compound; symmetry; functional; result; experiment
YB4; P4/mbm; DFT-PBE; "lattice constant a 7.103 Å; lattice constant c 4.021 Å"; a = 7.099 Å (UB4 type, single crystal, 298 K)
Sr2Nb2O7 (strontium pyroniobate); Cmc2_1; r2SCAN+rVV10; "lattice constant a 3.958 Å; lattice constant b 26.638 Å; lattice constant c 5.711 Å"; a = 3.933, b = 26.726, c = 5.683 Å (diffraction, on the paper's own axes)
C15 ScIr2; -; vdW-DF-cx; lattice constant a 7.336 Å; a = 7.346 Å (C15 Cu2Mg type)
PbVO2(SeO3)F; Pbca; DFT-PBEsol; "lattice constant a 8.156 Å; lattice constant b 12.877 Å; lattice constant c 9.797 Å"; a = 8.147, b = 13.026, c = 9.812 Å (293 K, diffraction, on the paper's own axes)
pyrite-type RuS2; Pa-3; DFT-HSE06; lattice constant a 5.594 Å; a = 5.59 Å (pyrite)
Ba2GdInTe5; Cmc2_1; PBE+D3; "lattice constant a 4.540 Å; lattice constant b 20.042 Å; lattice constant c 14.008 Å"; a = 4.501, b = 20.064, c = 14.078 Å (153 K, diffraction, on the paper's own axes)
gamma′-trinickel aluminide; -; r2SCAN+D4; lattice constant a 3.515 Å; a = 3.56 Å
Pd2Al; Pnma; optB86b-vdW; "lattice constant a 5.435 Å; lattice constant b 4.073 Å; lattice constant c 7.819 Å"; -